Calculated properties

Formula & Symmetry & Case & Method & Remark & Result & experiment \\
\hline
hexagonal BaAgBi & P6$_3$/mmc, #194 & neutral missing silver atom, 24-atom cell, from the pure elements & PBE & doubtful: it includes the strain energy of another functional's geometry & defect formation energy 0.4 eV & - \\
Ru & Fm-3m & - & r²SCAN & - & bulk modulus 333 GPa & Ru (hcp, P63/mmc): bulk modulus 320.8 GPa \\
PbSnO2 & P4mm & neutral Pb vacancy, 32-atom cell, from the pure elements & LDA & doubtful: it includes the strain energy of another functional's geometry & defect formation energy 3.2 eV & - \\
monoclinic SrPbBr$_2$I$_2$ & C2/m, #12 & 2D sheet, 2 layers & PET-OMAD-S+D3(BJ) (machine-learned potential) & - & cleavage energy 0.3 J/m2 & - \\
rocksalt LaS (001) surface & - & 11.6 Å film & PBEsol & - & density of states within about 0.2 eV of the Fermi level 0.548 states/eV per atom & - \\
thortveitite-type Cd$_2$As$_2$O$_7$ (110) surface & - & 16.7 Å film & PBE & - & electron affinity 5.5 eV & - \\
CdI2-type MgI2 & P-3m1 & - & PBE+D3(BJ) & - & volume 33 Å³/atom & volume 34.18 Å³/atom (150 K, diffraction) \\
orthorhombic Li$_3$PSe$_2$S$_2$ & Fmm2, #42 & - & LDA & - & longitudinal speed of sound in a polycrystal 4.152 km/s; transverse speed of sound in a polycrystal 1.953 km/s; elastic Debye temperature 242.0 K & - \\